First-principles data

wurtzite ZnO, uniaxial strain ε = -1% along [11̄00]; HISS; calculated smallest direct gap 3.461 eV; E_strained − E_unstrained 0.522 meV atom⁻¹; uniaxial stress σ (positive in tension) -1.411 GPa; vs expt.: unstrained ZnO (P63mc): band gap = 3.4 eV